DFT results

DFT-PBEsol predicts that Pt3Rh5 (I4/mmm) has a density of states within about 0.4 eV of the Fermi energy of 1.515 states/eV per atom.
When TaN (P-6m2) is measured, the volume is 10.78 Å³/atom (diffraction). AM05 predicts that theta-TaN (P-6m2) has an average volume per atom of 11 Å³ per atom.
RPBE predicts that Ni3PdGe2Si2 (Pm) has a formation enthalpy of -0.3 eV/atom.
As measured, SiO2 (amorphous) has an ionisation energy of 9.4 eV. PBE0@PBE gives the (010) surface of SiO2 (Cc) (4.4 Å film) an ionisation energy of 10.0 eV.
DFT-PBEsol gives a neutral Ta antisite on the Ru site (TaRu) in TiTaRu2 (P4/mmm) (32-atom cell) (remark: doubtful) a density of states within about 0.4 eV of the Fermi energy of 0.566 states/eV per atom.
DFT-HSE06 gives the (010) surface of Ge2SeTe (Cm) (4.0 Å film) a calculated energy gap of 1.4 eV.
DFT-PBEsol gives a neutral Mo vacancy (next to 2 Mo, 1 S and 5 Te) in a sheet of Mo4SSeTe6 (24-atom cell, from the pure elements) a defect formation energy of 2.0 eV.
HSE06@PBE gives a neutral O monovacancy (VO) (site 2 of 4) in CdInAlO4 (R3m) (28-atom cell) a calculated largest eigenvalue gap in the neighborhood of the Fermi level of 1.414 eV and a calculated energy gap between occupied and unoccupied states of 0.427 eV.